Simulation summary

| compound | space group | method | remark | result | experimental value |
|---|---|---|---|---|---|
| spinel Cr<sub>2</sub>CoO<sub>4</sub> | #227 | r²SCANh | - | largest site-resolved magnetic moment 2.47 μB; magnetization 0.49 T; min(E<sub>non</sub>-FM) − E<sub>FM</sub> -58 meV per magnetic atom | saturation moment per atom = 0.01143 μB (normal cubic spinel, single crystal, magnetometry) |
| hcp Sc | P63/mmc | DFT (r2SCAN) | - | largest site-resolved magnetic moment 0.45 μB; magnetization 0.32 T; abs((N_↑ − N_↓)/(N_↑ + N_↓)) at E<sub>F</sub> 16 %; min(E<sub>non</sub>-FM) − E<sub>FM</sub> 14 meV per magnetic atom | - |
| Th<sub>2</sub>C | #227 | DFT (r2SCAN) | the magnetic order is undecided | largest site-resolved magnetic moment 0.06 μB; magnetization 0.09 T; abs((N_↑ − N_↓)/(N_↑ + N_↓)) at E<sub>F</sub> 21 % | - |
| Mg<sub>3</sub>Mn<sub>5</sub>O<sub>16</sub>B<sub>4</sub> | #1 | DFT (r2SCAN) | the magnetic order is undecided | largest site-resolved magnetic moment 3.97 μB; magnetization 0.21 T; min(E<sub>non</sub>-FM) − E<sub>FM</sub> -40 meV per magnetic atom | - |
| intermetallic SmFeAl4 | P21/m | DFT (r2SCAN) | 4f moments left out | largest site-resolved magnetic moment 1.92 μB; magnetization 0.00 T; abs((N_↑ − N_↓)/(N_↑ + N_↓)) at E<sub>F</sub> 0.00 %; min(E<sub>non</sub>-FM) − E<sub>FM</sub> -73 meV per magnetic atom | - |
| W<sub>2</sub>BaO<sub>6</sub> | #63 | hybrid DFT (HSE06) | - | largest site-resolved magnetic moment 0.22 μB; magnetization 0.09 T | - |
| Re<sub>2</sub>Fe<sub>2</sub>Ca<sub>3</sub>O<sub>12</sub> | #1 | DFT (r2SCAN) | - | largest site-resolved magnetic moment 3.71 μB; magnetization 0.42 T; abs((N_↑ − N_↓)/(N_↑ + N_↓)) at E<sub>F</sub> 100 %; min(E<sub>non</sub>-FM) − E<sub>FM</sub> 16 meV per magnetic atom | - |
| Pt<sub>2</sub>Y<sub>6</sub>C | #12 | hybrid DFT (HSE06) | the magnetic order is undecided | largest site-resolved magnetic moment 0.07 μB; magnetization 0.06 T | - |
| NiY<sub>4</sub>S<sub>3</sub> | #166 | DFT (r2SCAN) | the magnetic order is undecided | largest site-resolved magnetic moment 0.05 μB; magnetization 0.03 T; abs((N_↑ − N_↓)/(N_↑ + N_↓)) at E<sub>F</sub> 1 % | - |
| FeMg<sub>3</sub>Sc<sub>4</sub> | #229 | DFT (r2SCAN) | - | largest site-resolved magnetic moment 2.96 μB; magnetization 0.00 T; abs((N_↑ − N_↓)/(N_↑ + N_↓)) at E<sub>F</sub> 0.00 %; min(E<sub>non</sub>-FM) − E<sub>FM</sub> -66 meV per magnetic atom | - |
| Mn<sub>2</sub>PrSi<sub>2</sub> | #139 | DFT (r2SCAN) | 4f moments left out | largest site-resolved magnetic moment 3.46 μB; magnetization 0.00 T; abs((N_↑ − N_↓)/(N_↑ + N_↓)) at E<sub>F</sub> 0.00 %; min(E<sub>non</sub>-FM) − E<sub>FM</sub> -89 meV per magnetic atom | - |
| Pb2Tm6MnS14 | P3 | DFT (r2SCAN) | 4f moments left out; the magnetic order is undecided | largest site-resolved magnetic moment 4.22 μB; magnetization 0.12 T; min(E<sub>non</sub>-FM) − E<sub>FM</sub> -3 meV per magnetic atom | - |
| MgMnTiS4 | Imma | DFT (r2SCAN) | the magnetic order is undecided | largest site-resolved magnetic moment 4.16 μB; magnetization 0.42 T; abs((N_↑ − N_↓)/(N_↑ + N_↓)) at E<sub>F</sub> 100 %; min(E<sub>non</sub>-FM) − E<sub>FM</sub> 2 meV per magnetic atom | - |
| pyrochlore V<sub>2</sub>Er<sub>2</sub>O<sub>7</sub> | - | DFT (r2SCAN) | 4f moments left out | largest site-resolved magnetic moment 0.83 μB; magnetization 0.19 T; abs((N_↑ − N_↓)/(N_↑ + N_↓)) at E<sub>F</sub> 100 %; min(E<sub>non</sub>-FM) − E<sub>FM</sub> 10 meV per magnetic atom | - |
| FeGd<sub>3</sub>O<sub>6</sub> | #36 | DFT (r2SCAN) | the magnetic order is undecided | largest site-resolved magnetic moment 6.86 μB; magnetization 0.76 T; min(E<sub>non</sub>-FM) − E<sub>FM</sub> -15 meV per magnetic atom | - |
| Y3CBi | Cmcm | DFT (r2SCAN) | the magnetic order is undecided | largest site-resolved magnetic moment 0.05 μB; magnetization 0.04 T; abs((N_↑ − N_↓)/(N_↑ + N_↓)) at E<sub>F</sub> 19 % | - |
| CrB-type GaLa | #63 | DFT (r2SCAN) | - | largest site-resolved magnetic moment 0.03 μB; magnetization 0.02 T; abs((N_↑ − N_↓)/(N_↑ + N_↓)) at E<sub>F</sub> 41 % | - |
| MnP-type RuP | - | DFT (r2SCAN) | - | largest site-resolved magnetic moment 0.26 μB; magnetization 0.00 T; abs((N_↑ − N_↓)/(N_↑ + N_↓)) at E<sub>F</sub> 0.00 %; min(E<sub>non</sub>-FM) − E<sub>FM</sub> -8 meV per magnetic atom | - |
| Fe<sub>4</sub>NbZr | #216 | DFT (r2SCAN) | - | largest site-resolved magnetic moment 2.50 μB; magnetization 1.03 T; abs((N_↑ − N_↓)/(N_↑ + N_↓)) at E<sub>F</sub> 24 %; min(E<sub>non</sub>-FM) − E<sub>FM</sub> 68 meV per magnetic atom | - |
| Fe7Ge | I4/mmm | DFT (r2SCAN) | - | largest site-resolved magnetic moment 2.91 μB; magnetization 2.23 T; abs((N_↑ − N_↓)/(N_↑ + N_↓)) at E<sub>F</sub> 32 %; min(E<sub>non</sub>-FM) − E<sub>FM</sub> 49 meV per magnetic atom | - |
| EuCO3 | Pnma | DFT (r2SCAN) | the magnetic order is undecided | largest site-resolved magnetic moment 6.77 μB; magnetization 1.28 T; min(E<sub>non</sub>-FM) − E<sub>FM</sub> 2 meV per magnetic atom | - |
| double perovskite TiMnLa<sub>2</sub>O<sub>6</sub> | - | r²SCAN+U | - | largest site-resolved magnetic moment 4.18 μB; magnetization 0.00 T; min(E<sub>non</sub>-FM) − E<sub>FM</sub> -3 meV per magnetic atom | - |
| Co | #225 | r²SCAN+rVV10 | - | largest site-resolved magnetic moment 1.94 μB; magnetization 2.00 T; abs((N_↑ − N_↓)/(N_↑ + N_↓)) at E<sub>F</sub> 59 %; min(E<sub>non</sub>-FM) − E<sub>FM</sub> 269 meV per magnetic atom | saturation magnetisation = 1.88 T (fcc, 298 K); Co (cubic close-packed (fcc), nanocrystalline, Fm-3m): ordered moment = 1.8 μB (film, 21.6 nm, for Co, 300 K, SQUID magnetometry) |
| orthorhombic CrHoO<sub>3</sub> | - | DFT (r2SCAN) | 4f moments left out | largest site-resolved magnetic moment 2.33 μB; magnetization 0.00 T; min(E<sub>non</sub>-FM) − E<sub>FM</sub> -32 meV per magnetic atom | ordered moment = 3.4 μB (for Ho, 4.2 K, ferromagnetic component only) |
| Fe<sub>2</sub>HoCaO<sub>6</sub> | #31 | DFT (r2SCAN) | 4f moments left out | largest site-resolved magnetic moment 3.56 μB; magnetization 0.00 T; min(E<sub>non</sub>-FM) − E<sub>FM</sub> -81 meV per magnetic atom | - |
| CaCuV2O7 | P21/c | r²SCAN+U | - | largest site-resolved magnetic moment 0.71 μB; magnetization 0.00 T; min(E<sub>non</sub>-FM) − E<sub>FM</sub> -3 meV per magnetic atom | - |
| MoV<sub>3</sub>O<sub>6</sub> | #146 | r²SCANh | - | largest site-resolved magnetic moment 1.55 μB; magnetization 0.00 T; min(E<sub>non</sub>-FM) − E<sub>FM</sub> -93 meV per magnetic atom | - |
| Li4Ni3Ti5O16 | P2/m | r²SCAN+U | - | largest site-resolved magnetic moment 1.65 μB; magnetization 0.16 T; min(E<sub>non</sub>-FM) − E<sub>FM</sub> 1 meV per magnetic atom | - |
| Co<sub>10</sub>Sr<sub>12</sub>O<sub>27</sub> | #1 | r²SCAN+U | the magnetic order is undecided | largest site-resolved magnetic moment 2.74 μB; magnetization 0.01 T; abs((N_↑ − N_↓)/(N_↑ + N_↓)) at E<sub>F</sub> 7 % | - |
| LaC | #139 | DFT (r2SCAN) | - | largest site-resolved magnetic moment 0.66 μB; magnetization 0.27 T; abs((N_↑ − N_↓)/(N_↑ + N_↓)) at E<sub>F</sub> 63 %; min(E<sub>non</sub>-FM) − E<sub>FM</sub> 5 meV per magnetic atom | - |
| PtPuP | #194 | DFT (r2SCAN) | - | largest site-resolved magnetic moment 4.89 μB; magnetization 0.00 T; abs((N_↑ − N_↓)/(N_↑ + N_↓)) at E<sub>F</sub> 0.00 %; min(E<sub>non</sub>-FM) − E<sub>FM</sub> -6 meV per magnetic atom | - |
| Mn<sub>2</sub>LaSi<sub>2</sub> | #139 | DFT (r2SCAN) | - | largest site-resolved magnetic moment 3.53 μB; magnetization 0.00 T; abs((N_↑ − N_↓)/(N_↑ + N_↓)) at E<sub>F</sub> 0.00 %; min(E<sub>non</sub>-FM) − E<sub>FM</sub> -127 meV per magnetic atom | ordered moment = 2.74 μB (for Mn, 4.2 K, neutron powder diffraction), net moment = 0.688 μB/atom (give or take 0.08, the ferromagnetic component of a canted order, at 3 K, by neutron diffraction, on a powder) |